TiPt2Al in No. 123, (110) surface, 8.0 Å film by HISS+SOC => electronic density of states near the Fermi level (within about 0.2 eV) 0.372 states/eV per atom
TiVMo2N4 in No. 187, (11-20) surface, 7.0 Å film by WC => electronic density of states near the Fermi level (within about 0.2 eV) 0.564 states/eV per atom
Ru2AlSi in No. 123 by rVV10 => electronic density of states near the Fermi level (within about 0.2 eV) 0.447 states/eV per atom, mean carrier speed at the Fermi energy 5.479 10⁵ m/s
hR24-WB3, (10-10) surface, 4.5 Å film by r2SCAN+SOC => electronic density of states near the Fermi level (within about 0.2 eV) 0.339 states/eV per atom
Ni5Si, (010) film, about 11 Å thick, with Co for the outermost Ni by HSE12s => electronic density of states near the Fermi level (within about 0.2 eV) 0.242 states/eV per atom, spin polarization ratio near the Fermi energy 15.87 %, maximum local spin moment 2.248 μ_B
VCuAl, (001) film, about 8 Å thick by HSE06 => electronic density of states near the Fermi level (within about 0.2 eV) 0.379 states/eV per atom
Mg7Pd2Ag in No. 156, (11-20) surface, 9.2 Å film by optPBE-vdW (remark: doubtful) => electronic density of states near the Fermi level (within about 0.2 eV) 0.439 states/eV per atom
Ti6C5O in No. 12, (010) surface, 13.6 Å film by vdW-DF3-opt1 => electronic density of states near the Fermi level (within about 0.2 eV) 0.392 states/eV per atom
Zr3As2 in Pnma, (100) surface, 10.5 Å film by r²SCAN => electronic density of states near the Fermi level (within about 0.2 eV) 0.803 states/eV per atom
MnCo2Ga8 in No. 65, (110) surface, 6.4 Å film by r²SCAN => electronic density of states near the Fermi level (within about 0.2 eV) 0.438 states/eV per atom, spin polarization ratio near the Fermi energy -11.60 %, maximum local spin moment 2.964 μ_B
ErTiSi in P4/nmm by r²SCAN => electronic density of states near the Fermi level (within about 0.2 eV) 2.041 states/eV per atom, spin polarization ratio near the Fermi energy -79.76 %, maximum local spin moment 2.675 μ_B [measured: ordered moment = 8.4 μB (for Er, 2 K, neutron powder diffraction)]
CoNi2Sn4 in No. 12, (110) surface, 7.6 Å film by r2SCAN+rVV10 => electronic density of states near the Fermi level (within about 0.2 eV) 0.718 states/eV per atom
CaRuB in P4/nmm, (101) surface, 10.6 Å film by LDA => electronic density of states near the Fermi level (within about 0.2 eV) 0.505 states/eV per atom
V3Ru in Cmcm, (001) surface, 10.4 Å film by HSE06 => electronic density of states near the Fermi level (within about 0.2 eV) 0.664 states/eV per atom
ZrNbMn2 in No. 123, (110) surface, 4.3 Å film by PBEsol => electronic density of states near the Fermi level (within about 0.2 eV) 1.272 states/eV per atom, spin polarization ratio near the Fermi energy -37.91 %, maximum local spin moment 1.865 μ_B
CuSn2, (001)-oriented film, about 12 Å thick, with Al for the outermost Sn by PBEsol (remark: doubtful) => electronic density of states near the Fermi level (within about 0.2 eV) 0.500 states/eV per atom